At the PET-OMAD-S (machine-learned potential) level, Pb<sub>2</sub>HgSn<sub>2</sub>Te<sub>5</sub> [P4mm] ((001)-plane biaxial strain: -1%) shows a volume of 30.0 Å³/atom. At the PET-OMat-S (machine-learned potential) level, La<sub>4</sub>HfZr<sub>2</sub>O<sub>12</sub> [R-3] shows a volume of 14.0 Å³/atom. According to PBEsol, Sc<sub>4</sub>AlGaN<sub>6</sub> [P4/nmm] ((100)-plane biaxial strain: +0.75%) has a volume of 10.7 Å³/atom. At the PBEsol level, Hf4ZrCN4 [Imm2] (-2.4% biaxial strain in the (001) plane) shows a volume of 11.2 Å³/atom. According to PBEsol, InGaAlP3 [Imm2] (+1% biaxial strain in the (001) plane) has a volume of 22.1 Å³/atom. According to PET-OMat-S (machine-learned potential), KRbInCuCl<sub>6</sub> [F-43m] has a volume of 26.5 Å³/atom. At the PBE level, normal spinel MgGa<sub>2</sub>O<sub>4</sub> shows a volume of 10.8 Å³/atom. According to PBE+U, BaSrNiO<sub>3</sub> [C2/c] has a volume of 16.5 Å³/atom. According to PBE, Ca<sub>2</sub>BiNbO<sub>6</sub> [P4/mmm] has a volume of 15.2 Å³/atom. At the PET-OMAD-S (machine-learned potential) level, Pt2NiGe2 [Amm2] (at 2.5 GPa) shows a volume of 14.7 Å³/atom. According to PBE, Sr<sub>2</sub>MgIrO<sub>6</sub> [Fm-3m] ((111)-plane biaxial strain: +1%) has a volume of 12.7 Å³/atom. At the PET-MAD-S 1.6 (machine-learned potential) level, ferroelectric LiTaO3 [R3c] shows a volume of 10.5 Å³/atom. In experiments on it, the volume is 10.56 Å³/atom (diffraction). According to LDA, ordered W<sub>0.5</sub>Mo<sub>0.5</sub>O<sub>3</sub> [P2<sub>1</sub>/m] ((001)-plane biaxial strain: +2%) has a volume of 13.8 Å³/atom. At the r2SCAN level, hcp Os shows a volume of 14.0 Å³/atom. Experimentally, it has a volume of 13.98 Å³/atom (diffraction). According to SevenNet-0 (machine-learned potential), ordered Al<sub>0.5</sub>In<sub>1.5</sub>O<sub>3</sub> [R32] (ordered, space group R3, 38% unlike pairs) has a volume of 12.1 Å³/atom. At the PET-MAD-S 1.6 (machine-learned potential) level, ordered BaZr<sub>0.5</sub>Ti<sub>0.5</sub>O<sub>3</sub> [P4/mmm] ((110)-plane biaxial strain: +1%) shows a volume of 14.0 Å³/atom. According to Stillinger-Weber (force field), ordered Cd<sub>0.875</sub>Zn<sub>0.125</sub>Se [P3m1] has a volume of 27.0 Å³/atom. At the GFN1-xTB (tight binding) level, AlB<sub>7</sub>P<sub>8</sub> [Imm2] (under an applied pressure of 0.5 GPa) shows a volume of 16.1 Å³/atom. At the PBE+U level, Rb4YCoO5 [Cmcm] shows a volume of 20.3 Å³/atom. At the PET-OMat-S (machine-learned potential) level, ScNb3 [P2/m] (-3% uniaxial strain along [100]) shows a volume of 19.1 Å³/atom. At the WC level, HfSi<sub>2</sub>O<sub>6</sub> [C222] ((100)-plane biaxial strain: -1.6%) shows a volume of 16.7 Å³/atom. According to MACE-MPA-0 (machine-learned potential), CdZnS2 [Cm] (+1% uniaxial strain along [001]) has a volume of 23.1 Å³/atom. According to PBEsol, KLaTi<sub>2</sub>O<sub>6</sub> [P4/mmm] ((001)-plane biaxial strain: -2.4%) has a volume of 11.4 Å³/atom. At the MACE-MPA-0+D3(BJ) (machine-learned potential) level, HfGeO<sub>4</sub> [Cmmm] shows a volume of 11.0 Å³/atom. When HfGeO4 (I41/a) is measured, the volume is 10.34 Å³/atom (diffraction). At the PET-MAD-S 1.6 (machine-learned potential) level, Rb2PdAgF6 [Fm-3m] shows a volume of 16.2 Å³/atom. According to PBE, HfZrW2P4 [Pmm2] (-2.25% biaxial strain in the (010) plane) has a volume of 15.9 Å³/atom. At the PBEsol level, ordered In<sub>0.5</sub>Ga<sub>0.25</sub>Al<sub>0.25</sub>P [I-4] ((100)-plane biaxial strain: -1%) shows a volume of 22.4 Å³/atom. According to SevenNet-l3i5 (machine-learned potential), wurtzite CdSe (under an applied pressure of 6 GPa) has a volume of 26.9 Å³/atom. In experiments on CdSe (P63mc) at ambient pressure, the volume is 28.05 Å³/atom (diffraction). According to r2SCAN, YSc<sub>5</sub>N<sub>6</sub> [Pmmm] ((001)-plane biaxial strain: -3%) has a volume of 11.5 Å³/atom. According to PBEsol, Cs<sub>2</sub>InPBr<sub>6</sub> [P4/mmm] has a volume of 32.8 Å³/atom. At the PBE level, Ba2InNbO6 [P4/mmm] (+0.5% biaxial strain in the (001) plane) shows a volume of 14.9 Å³/atom. According to PBEsol, Nb2AsP [Cc] (+1.6% biaxial strain in the (001) plane) has a volume of 16.6 Å³/atom.